Within PET-OMat-S (machine-learned potential), YSc4N5 [C2/m] is found to have a bulk elastic modulus of 182 GPa.

CdMgS2 [R3m] was studied in AM05, where its cell volume per atom equals 24.3 Å³ per atom.

Within DFT (PBEsol), RbSrFe4As4 [C2/m] (remark: doubtful) is found to have a magnetization M of 0.17 Bohr magnetons per atom.

AuInSn3 [Cc] ([001] axis strained uniaxially by -1.5%) was studied in LAK, where its DOS within ~0.2 eV of EF equals 0.377 states/eV per atom.

Within r2SCAN meta-GGA, rock-salt nickel monoxide (remark: not the ground state; doubtful) is found to have a cell volume per atom of 9.2 Å³ per atom. As measured, it has a volume of 9.11 Å³/atom (diffraction).

Within DFT (PBEsol), CsCl-type PdAl is found to have a speed of sound (longitudinal, polycrystalline) of 5.596 km s⁻¹, a polycrystalline transverse sound velocity of 2.669 km s⁻¹ and a Debye temperature ΘD from the average sound velocity of 369.6 K.

Within r2SCAN+rVV10, an ultrathin sheet of gallium(II) telluride (in the unit cell of GaSe) is found to have a hole effective mass (harmonic mean over directions) of 0.180 m_0.

sodium bromide [Pm-3m] was studied in GW (G0W0 from PBEsol), where its calculated band gap Eg equals 5.19 eV. Experiment gives NaBr (NaCl structure, Fm-3m) a band gap of 7.5 eV (approximate value).

Fe2CoNi [Pmmm] (+3% biaxial strain in the (100) plane) was studied in MACE-MPA-0 (machine-learned potential), where its cell volume per atom equals 11.9 Å³ per atom.

InAg3O2 [Cmce] was studied in MS2, where its DOS within ~0.4 eV of EF equals 0.120 states/eV per atom.

ferruccite (NaBF4) [Cmcm] was studied in DFT (PBE), where its calculated smallest valence-to-conduction band gap at the same k-point equals 8.296 eV.

Within DFT (PBE), Cr3Ni3B2 [P21] is found to have a unit-cell edge length a of 4.438 angstrom, a cell length b of 5.476 angstrom, a lattice parameter c of 6.520 angstrom and a β angle of the conventional unit cell of 90.90 °.

Al4PAs3 [P-43m] (+2% uniaxial deformation along [001], cell otherwise fixed) was studied in r2SCAN meta-GGA, where its calculated band gap Eg equals 1.68 eV.

Within HSE06@PBE, an ultrathin sheet of Mo2S3Se (-0.75% uniaxial strain along the shortest lattice vector) (remark: doubtful) is found to have a CBM depth below vacuum of 3.52 eV.

Within r2SCAN meta-GGA, ScLuAl2Se6 [P21/c] is found to have a cell volume per atom of 23.3 Å³ per atom.

InGa3TeSe3 [P3m1] (sheared by +3.6% between the [1-100] and [11-20] axes) was studied in HSE03, where its calculated smallest valence-to-conduction band gap at the same k-point equals 0.802 eV.

Within HSE06@PBE, an ultrathin sheet of CaCdCl4 is found to have a CBM depth below vacuum of 3.64 eV.

Within r2SCAN meta-GGA, Mg2PtPd [Fm-3m] ([111] axis strained uniaxially by +0.5%) is found to have a DOS within ~0.2 eV of EF of 0.347 states/eV per atom, a ⟨vF⟩ of 8.153 10⁵ m/s, a strain energy per atom of 0.216 meV per atom and a uniaxial normal stress (compression negative) of 0.925 GPa.

Within DFT (PBE), In3Ga2As2Sb3 [R3m] (in the unit cell of In3Al2As2Sb3) is found to have an avg. NN distance rNN of 2.683 angstrom and a mean distance between the gallium site and the 4 closest atoms of 2.637 angstrom.

PbGe7 [P3m1] ([0001] axis strained uniaxially by +2%) was studied in DFT (PBE), where its DOS within ~0.2 eV of EF equals 0.158 states/eV per atom, its strain energy per atom equals 3.396 meV per atom and its uniaxial normal stress (compression negative) equals 2.023 GPa.

Ga3AsBi2 [P3m1] was studied in DFT (PBEsol), where its calculated density equals 6.796 g/cm^3, its avg. NN distance rNN equals 2.594 angstrom, its unit-cell edge length a equals 4.317 angstrom, its lattice parameter c equals 10.63 angstrom and its mean distance between the bismuth site and the 4 closest atoms equals 2.701 angstrom.

Within DFT (PBE), TiAgGa2 [Fm-3m] is found to have a calculated density of 7.307 g/cm^3, an avg. NN distance rNN of 2.793 angstrom, a unit-cell edge length a of 6.450 angstrom and a mean distance between the gallium site and the 8 closest atoms of 2.793 angstrom.

Within DFT (PBEsol), an ultrathin sheet of HgGeI4 (remark: without LO-TO splitting) is found to have a highest Γ-point phonon frequency of 170 1/cm.

Within DFT-LDA, Mg3ZnSe4 [P3m1] is found to have a heat of formation of -1.08 eV atom⁻¹.